DFT results

1. CsAu$_{3}$O$_{2}$ (cesium gold oxide) (space group P$\bar{3}$m1, #164): PBE density ρ 7.231 g/cm^3, average nearest-neighbour interatomic distance 2.355 Å, a-axis lattice constant 6.177 Å, lattice parameter c 5.253 Å, mean Au-site bond distance (CN = 2) 2.042 Å
2. MgO (magnesium oxide) (space group P6$_{3}$mc, #186), in the ZnO lattice: PBE isotropic shear modulus μ (Hill approximation) 48.75 GPa, modulus of elasticity (Hill average) 127.7 GPa, elastic stiffness constant C$_{11}$ 183.3 GPa, elastic stiffness constant C$_{12}$ 93.96 GPa, elastic stiffness constant C$_{13}$ 62.76 GPa; vs observed: unstrained MgO (periclase, Fm-3m): shear modulus 132 GPa (298 K, polycrystalline average); unstrained MgO (phase not stated): Young's modulus 310 GPa (single crystal, 298 K, whisker, along whisker axis)
3. SnSe$_{2}$ (tin selenide), freestanding sheet, in the SnS$_{2}$ lattice: PBE E$_{vac}$ − E$_{VBM}$ 5.57 eV
4. ordered Sn$_{0.5}$Ge$_{0.25}$Si$_{0.25}$O$_{2}$ (space group Cmm2, #35): rigid-ion Morse (force field) (remark: without LO-TO splitting) highest optical phonon frequency at Γ 943 cm-1
5. ordered In$_{0.125}$Al$_{0.875}$ (space group P4/mmm, #123): PBEsol lowest zone-center optical phonon frequency (negative if imaginary) 92.54 cm-1
6. ordered BaZr$_{0.5}$Ti$_{0.5}$O$_{3}$ (space group Amm2, #38), (001) plane strained biaxially by +3%, remaining dimensions unchanged: rev-vdW-DF2 calculated band gap E$_{g}$ 2.82 eV; vs observed: unstrained BaZr0.5Ti0.5O3 (alloy, Pm-3m): band gap 3.3 eV (diffuse reflectance)
7. ordered Ga$_{1.5}$Al$_{0.5}$O$_{3}$ (space group R3, #146): PBEsol CBM effective mass 0.27 m0
8. Pd$_{3}$PtNiSi$_{5}$ (palladium platinum nickel silicide) (space group P4mm, #99): PET-OMat-S (machine-learned potential) lowest zone-center optical phonon frequency (negative if imaginary) 23.63 cm-1
9. HfMoO$_{5}$ (hafnium molybdenum oxide) (space group Pm, #6): HSE06@PBE calculated smallest direct gap 2.446 eV
10. Eu$_{6}$Hf$_{3}$Zr$_{2}$S$_{16}$ (europium hafnium zirconium sulfide) (space group I4/mmm, #139): PBE+U formation energy -1.99 eV atom⁻¹
11. TiTa$_{2}$Nb$_{2}$N$_{5}$ (titanium tantalum niobium nitride) (space group R$\bar{3}$m, #166): PET-OMat-S (machine-learned potential) formation energy -1.10 eV atom⁻¹
12. ordered In$_{0.75}$Al$_{0.25}$N (space group P3m1, #156), in the Ga$_{3}$AlN$_{4}$ lattice: HSE06 calculated band gap E$_{g}$ 1.94 eV
13. Nb$_{4}$WSi$_{5}$ (niobium tungsten silicide) (space group R$\bar{3}$m, #166): PET-MAD-S 1.6 (machine-learned potential) (remark: without LO-TO splitting) highest optical phonon frequency at Γ 382 cm-1
14. ordered LaPd$_{2}$Ga$_{1.5}$Al$_{1.5}$ (space group P6/mmm, #191), -1% isotropic strain within the (10$\bar{1}$0) plane: PBEsol volume 17.9 Å^3/atom
15. ordered SnZr$_{0.5}$Ti$_{0.5}$O$_{3}$ (space group P4/mmm, #123): PBEsol volume 13.0 Å^3/atom
16. YGaAl$_{2}$N$_{4}$ (yttrium gallium aluminum nitride) (space group Pmmm, #47): PBEsol volume 10.3 Å^3/atom